r²SCAN gives stannite Cu2HgGeS4 (space group I-42m) a volume of 19.9 A^3/atom. Experiment gives it a volume of 19.84 Å³/atom (diffraction).
HSE06 predicts that Al2NP (space group P-4m2) has a volume of 14.6 A^3/atom.
MACE-MPA-0 (machine-learned potential) gives BaLaTe2 (space group R-3m) an isotropic shear modulus μ (Hill approximation) of 22.90 GPa, an E_Hill of 58.13 GPa, an elastic stiffness c11 of 71.51 GPa, an elastic stiffness c12 of 21.72 GPa, an elastic stiffness c13 of 33.59 GPa and an elastic stiffness c33 of 57.45 GPa.
HSE06 gives BN (space group P-6m2) a calculated electronic band gap of 5.67 eV. Measurements on it find an optical gap of 6.04 eV (deep-UV cryogenic micro-photoluminescence of the exciton).
PBEsol gives BaAgGe (space group P-6m2) a resistivity–mean free path product in the basal plane of 12.67 10⁻¹⁶ Ω m² and a ρ × λ parallel to the c axis of 29.25 10⁻¹⁶ Ω m².
HSE06 gives SrAlGaB2O7 (space group R3) ((0001) biaxial strain, ε∥ = +3%, ε⊥ = 0) a calculated electronic band gap of 5.85 eV.
PBEsol gives MgPb4S5 (space group R3m) a me* of 0.90 m0.
HSEsol predicts that Ir2ZnGe (space group Fm-3m) (on the lattice of Ni2ZnGe) has a mean density of states in a window of roughly ±0.2 eV centred on EF of 0.186 states/eV per atom and a Fermi-surface average of vF of 5.961 10⁵ m/s.
HSE06 gives LaRh2Zn3 (space group P6/mmm) ([1-100] axis strained uniaxially by -1%) a volume of 17.7 A^3/atom.
HISS gives MgHgTe2 (space group Pmn2_1) a volume of 31.6 A^3/atom.
r²SCAN gives MgZrZnSn (space group Pmmm) a cell length a of 4.182 angstrom, a lattice parameter b of 4.280 angstrom, a length of lattice vector c of 4.372 angstrom, a volumetric mass density of 6.358 g/cm^3 and an average nearest-neighbour interatomic distance of 2.992 angstrom.
PET-OMat-S (machine-learned potential) gives Mg5SSe4 (space group Immm) (+1.2% uniaxial strain along [010]) an average κL at 300 K of 4.076 W/m-K and an average κL at 300 K (isotopically pure) of 4.112 W/m-K.